DFT results

Q: What does r2SCAN meta-GGA give for tetragonal La2NiCuGa6 (P4mm)?
A: The magnetic moment is 0.00 μB per atom.

Task: estimate the HSE06 hybrid DFT result for PbThSi2O8 (I-4m2).
Answer: calculated least direct gap 2.06 eV

Q: What does GW (G0W0 from r2SCAN) give for orthorhombic BaLu2Te4 (Pnma) (start: r²SCAN)?
A: The calculated band gap is 1.81 eV.

Q: What does r2SCAN meta-GGA give for orthorhombic SrRuIr2B2 (Cmmm)?
A: The density is 12.07 g/cm³, the energy above competing phases is 133 meV/atom, the cohesive energy is 6.26 eV/atom and the states at Fermi level is 0.24 per eV per atom.

Q: What does r2SCAN+rVV10 give for LaOBr (P4/nmm)?
A: The formation energy is -3.33 eV per atom.

Q: What does r2SCAN meta-GGA give for Sc2O2Te (P-3m1)?
A: The volume is 15.9 Å³ per atom.

Task: estimate the r2SCAN meta-GGA result for a (001)-oriented orthorhombic SrMgPd2Ag surface (Pmmn).
Answer: surface energy 0.80 J/m²

Q: What does r2SCAN meta-GGA give for ZrO2: monoclinic ZrO2 with 1 Cl, 1 Nb and 1 O added, and 1 Zr removed, structure 30669a?
A: The energy from the start is -1.08 eV.

Task: estimate the r2SCAN meta-GGA result for tetragonal LuCoGa5 (P4/mmm).
Answer: magnetic moment 0.00 μB per atom

Task: estimate the r2SCAN meta-GGA result for CsPd5Pb3 (P4/mmm).
Answer: formation energy -0.32 eV per atom

Task: estimate the r2SCAN meta-GGA result for trigonal CsAlSiO4 (P31c).
Answer: volume 16.2 Å³ per atom
As measured, CsAlSiO4 (Pna21) has a volume of 16.22 Å³/atom (diffraction).

Task: estimate the r2SCAN meta-GGA result for Y5Ni2Pb (I4/mcm).
Answer: volume 25.0 Å³ per atom

Task: estimate the r2SCAN meta-GGA result for rhombohedral aluminum carbide.
Answer: density 2.98 g/cm³, energy above competing phases -220 meV/atom and cohesive energy 5.54 eV/atom
As measured, it has a density of 2.95 g/cm³ (hexagonal, 298 K).

Q: What does r2SCAN meta-GGA give for orthorhombic La2CuGaSi (Cmcm)?
A: The formation energy is -0.66 eV per atom.

Task: estimate the r2SCAN meta-GGA result for cubic Dy6Cu16Al7 (Fm-3m).
Answer: density 7.91 g/cm³, energy above competing phases -2 meV/atom and states at Fermi level 0.47 per eV per atom

Q: What does VASP (PBEsol with hybrid band edges) give for GaP:Mg (N_Mg = 10^17.05 cm⁻³, T_growth = 475 °C, anion share = 0.7)?
A: The log10 of the holes per cm³ is 16.81, the acceptor level is 0.0392 eV, the log10 of the compensating charge per cm³ is 16.25 and the supersaturation is 0.318 eV.